Computed values

GGA-PBEsol gives manganese boride (MnB4) (space group Immm) (+1.5% shear deformation between [001] and [100]) a magnetic moment of 0.10 μB/atom.

MS0 predicts that copper iron sulfide (CuFeS2) (space group P-4m2) (constrained to the CuAlS2 lattice) has a magnetic moment of 1.07 μB/atom.

LAK gives MoSn2S2Se4 (space group C2/m) a magnetic moment of 0.22 μB/atom.

r2SCAN meta-GGA predicts that FeCo2Al intermetallic (space group P4/mmm) (constrained to the FeCo2Sn lattice) has a magnetic moment of 1.32 μB/atom. Measurements on unstrained FeCo2Al (L2_1, Fm-3m) find a saturation moment per atom of 1.23 μB.

HSE06 hybrid DFT gives FeMn3Pd3 intermetallic (space group Cm) (remark: not the ground state) a magnetic moment of 2.36 μB/atom.

SCAN+rVV10 gives L10 FePt (space group P4/mmm) a magnetic moment of 1.74 μB/atom. Measurements on FePt (P4/mmm) find a net moment of 1.7 μB/atom.

DFT-LDA gives cerium cobalt silicide (CeCoSi) (space group P4/nmm) (+1.5% [001] uniaxial strain) a magnetic moment of 0.31 μB/atom.

GGA-PBEsol predicts that GdY2Zn6Al6 intermetallic (space group Fmmm) has a magnetic moment of 0.47 μB/atom.

MN15-L predicts that NbMoPt6 intermetallic (space group P4/mmm) (-1.5% (001) biaxial strain) has a magnetic moment of 0.40 μB/atom.

HSE06 hybrid DFT predicts that Ca3CoO (space group Pm-3m) (spins parallel) has a magnetic moment of 0.22 μB/atom.

DFT-LDA gives PtCoCu6 intermetallic (space group P4/mmm) (+2.4% (001) biaxial strain) a magnetic moment of 0.17 μB/atom.

GGA-PBEsol gives Fe4GaGe3 (space group R3) a magnetic moment of 0.64 μB/atom.

TASK gives sodium ruthenium oxide (NaRuO3) (space group P2_1/m) a magnetic moment of 0.20 μB/atom.

rVV10 predicts that C8H12Cl4N4O2V2 (space group P-1) has a magnetic moment of 0.06 μB/atom.

rMS-RPBEl predicts that NpOs2Si2 (space group I4/mmm) has a magnetic moment of 0.61 μB/atom.

HSE06 hybrid DFT predicts that RuIrCo4 intermetallic (space group C2/m) (remark: doubtful: the cells may be in different spin or electronic states, so their differences needn't come from the stated change) has a magnetic moment of 1.86 μB/atom.